We ran HSE06+D3 on a nanosheet of SiP [R3m, #160] (4L) and found that its average electron effective mass is 0.24 m0.

When ordered SnS0.25Se1.75 [Cm, #8] is calculated with r2SCAN-L (remark: doubtful), the average electron effective mass is 0.36 m0.

We ran r2SCAN+D3(BJ) on In3Al3SeSTe4 [Cm, #8] and found that its average electron effective mass is 0.44 m0.

When Bi2S3 [P31c] is calculated with r2SCAN, the average electron effective mass is 0.22 m0. Experiment gives Bi2S3 (Pnma) an electron mass of 0.76 m_e (polycrystal, 3.4e+19 carriers per cm³, 295 K).

When strontium calcium bismuth sulfide (Sr2Ca2Bi2S) [I4/mmm, #139] is calculated with BEEF-vdW (remark: doubtful), the average electron effective mass is 0.09 m0.

We ran HSE06 on cadmium tin sulfide (Cd2SnS4) [I-4, #82] and found that its average electron effective mass is 0.23 m0.

When Sr6N2BiSb [Fm-3m, #225] is calculated with r2SCAN, the average electron effective mass is 0.22 m0.

We ran EV93 on zinc cadmium telluride (ZnCd2Te3) [Cmc21, #36] and found that its average electron effective mass is 0.11 m0.